Cr5Se6S2 (space group C2/m, monoclinic) by DFT (r2SCAN) => atomic volume 20.0 Å³/atom
SnSb4O12 (space group Pbcn, orthorhombic) by DFT (r2SCAN) => atomic volume 16.0 Å³/atom
CaGaGe (space group P63/mmc, hexagonal) by rev-vdW-DF2 => atomic volume 22.1 Å³/atom [observed: volume = 22.31 Å³/atom (diffraction)]
Cs4TeO5 (space group I4, tetragonal) by DFT (r2SCAN) => atomic volume 23.9 Å³/atom
Li2IrGa (space group F-43m, cubic) by DFT (r2SCAN) => atomic volume 13.1 Å³/atom [observed: Li2IrGa (Fm-3m): volume = 13.77 Å³/atom (diffraction)]
beta-InSe by rev-vdW-DF2 => atomic volume 29.6 Å³/atom
CsPO2S (space group P-1, triclinic) by r2SCAN+rVV10 => atomic volume 22.6 Å³/atom [observed: CsPO2S (P21/c): volume = 23.69 Å³/atom (diffraction)]
ThNiSn (space group F-43m) by r2SCAN+rVV10 => atomic volume 23.3 Å³/atom [observed: volume = 23.35 Å³/atom (diffraction)]
Ca6HfS8 (space group Fm-3m, cubic) by hybrid DFT (HSE06) => atomic volume 24.1 Å³/atom
spinel CdCr2O4 (space group Fd-3m) by r2SCAN+U => atomic volume 11.5 Å³/atom [observed: volume = 11.34 Å³/atom (diffraction)]
PdTe4 (space group Pmna, orthorhombic) by r2SCAN+rVV10 => atomic volume 28.2 Å³/atom
SrMg9Al3 (space group C2/m, monoclinic) by DFT (r2SCAN) => atomic volume 22.5 Å³/atom
ZnCoF6 (space group R-3, rhombohedral) by DFT (r2SCAN) => atomic volume 12.0 Å³/atom
ZrTi2Ni (space group Cmcm) by DFT (r2SCAN) => atomic volume 16.9 Å³/atom
AgMg2GaS4 (space group I-42m, tetragonal) by hybrid DFT (HSE06) => atomic volume 22.2 Å³/atom
double perovskite Sr2AlSbO6 by DFT (r2SCAN) => atomic volume 11.7 Å³/atom